Ca$_{3}$N [P$\bar{3}$m1] by GGA-PBEsol → enthalpy of formation -0.60 eV per atom
Zn3GeP2Se2 [P-4m2] by r2SCAN+rVV10, quasi-harmonic to first order → r²SCAN orientation-averaged coefficient of linear thermal expansion at 300 K 6.5 ppm/°C, average linear thermal expansion coefficient from 300 to 1000 K calculated with r2SCAN 7.2 ppm/°C, r2SCAN-calculated mean Grüneisen constant at 300 K 0.82, r2SCAN thermal pressure coefficient at 300 K 1.47 MPa/K, axial thermal expansivity along a at T = 300 K from r²SCAN 6.0 ppm/°C, linear thermal expansion coefficient along the b axis at 300 K (r2SCAN) 6.0 ppm/°C
CsNbWTe4 [Pbcm], temperature: 600, bands: hse06, carriers: holes, doping: 19 by phonons at Γ and the response to a field (r2SCAN) → AMSET input static dielectric constant ε$_{0}$ 12.8, ħω_po 10 meV
Ca$_{2}$PbZr$_{3}$O$_{9}$ [Pnma], temperature: 300 by r²SCAN → lattice thermal conductivity along the c axis at 300 K (BTE, r2SCAN) 1.96 W m⁻¹ K⁻¹
spinel MgNi$_{2}$O$_{4}$, double counting: following, bands: r2scan, kelvin: 600, wavelength: 5000 by r2SCAN+DMFT at 600 K with no U on the anions, paramagnetic, from the conductivity under 0.5 eV → DMFT plasma energy from the partial conductivity sum rule with a cutoff of 0.5 eV 2.49 eV
VW$_{3}$Se$_{5}$S$_{3}$ [R3m] by r2SCAN+rVV10 → mass density 7.79 g cm⁻³, energy relative to the most stable decomposition products 39 meV per atom, cohesive energy (E$_{coh}$) 5.15 eV per atom, D(E$_{F}$) 0.27 per eV per atom
Cu$_{3}$In$_{8}$GaSe$_{14}$ [P1], temperature: 300 by Boltzmann equation in r2SCAN → avg. lattice thermal conductivity (LTC) at 300 K with the r2SCAN meta-GGA 0.83 W m⁻¹ K⁻¹, lowest principal lattice thermal conductivity at 300 K from the phonon Boltzmann equation with r2SCAN force constants 0.79 W m⁻¹ K⁻¹, ratio of κ$_{L}$ in the most conductive direction to that in the least conductive at 300 K (Boltzmann transport, r²SCAN) 1.13, ⟨Γ/ω⟩ (phonon BTE, r2SCAN, 300 K) 3.33 %, wave-like tunneling fraction of the lattice thermal conductivity at 300 K from the Boltzmann transport equation with r2SCAN 17.96 %
NdWN$_{3}$ (001) [Pna2$_{1}$] by r²SCAN (remark: may be polar) → surface energy per unit area 1.76 J m⁻²
NaVO$_{3}$ [R3c] by DD-r2SCANH → theoretical band gap 3.91 eV [expt.: NaVO3 (C2/c): band gap = 3.1 eV (powder, 295 K, diffuse reflectance)]
Ti$_{2}$Ta$_{3}$C$_{4}$O [R$\bar{3}$m] by r²SCAN → bulk modulus B$_{0}$ 286 GPa
Lu3BN [R-3m] by r²SCAN → bulk modulus B$_{0}$ 101 GPa
TaAs2 [C2/m], (10-1) surface by r2SCAN+rVV10 → work function φ 5.07 eV
DyLu$_{3}$Hg$_{4}$ [Im$\bar{3}$m] by r²SCAN → V/N 24.1 Å³ per atom
TiGeO$_{4}$ (110) [I4$_{1}$md] by r²SCAN → surface energy per unit area 0.96 J m⁻²
CsYZnSe$_{3}$ [Cmcm] by r2SCAN+rVV10 → V/N 29.7 Å³ per atom [expt.: volume = 29.82 Å³/atom (153 K, diffraction)]
CsLaIn4I8 [P1] by a fit to the RPA's screening (on r2SCAN's bands) → range-separation parameter 1.13 Å⁻¹
Ag$_{2}$AuGe$_{5}$P$_{6}$ [I$\bar{4}$2m] by r2SCAN+rVV10 → bulk modulus B$_{0}$ 80 GPa
PdPtS$_{2}$ (121) [P4$_{2}$/m] by r²SCAN → E$_{vac}$ − E$_{VBM}$ 5.57 eV
Sc$_{7}$Ni$_{2}$Ga [P4$_{2}$/nmc] by r²SCAN → elastic shear modulus 36 GPa, Young's modulus E 94 GPa
Bi$_{2}$Te$_{2}$Se (0001) [R$\bar{3}$m] by r2SCAN+rVV10 → surface energy per unit area 0.15 J m⁻²
Cs$_{2}$NiTe$_{2}$ (601) [Pbam], nonmagnetic calculation by r2SCAN+rVV10 → surface energy per unit area 0.38 J m⁻²
Heusler Co$_{2}$HfSn [Fm$\bar{3}$m], double counting: fixed, bands: r2scan, kelvin: 600 by r2SCAN+DMFT at 600 K with a fixed double counting → relative change in ρ at one-tenth of the assumed scattering rate 35 %, electronic thermal conductivity κ$_{e}$ in the paramagnetic state at 600 K from DMFT 8.0 W m⁻¹ K⁻¹
MgAgSb [F-43m] by r²SCAN → V/N 23.0 Å³ per atom [expt.: MgAgSb (I-4c2): volume = 22.27 Å³/atom (diffraction)]
BeCrB3O7 [R3m] by r2SCAN+U → highest magnetic moment on any atom 2.36 μB, magnetic polarization J 0.00 T, FM stabilisation energy against the most favourable competing order -8 meV per magnetic atom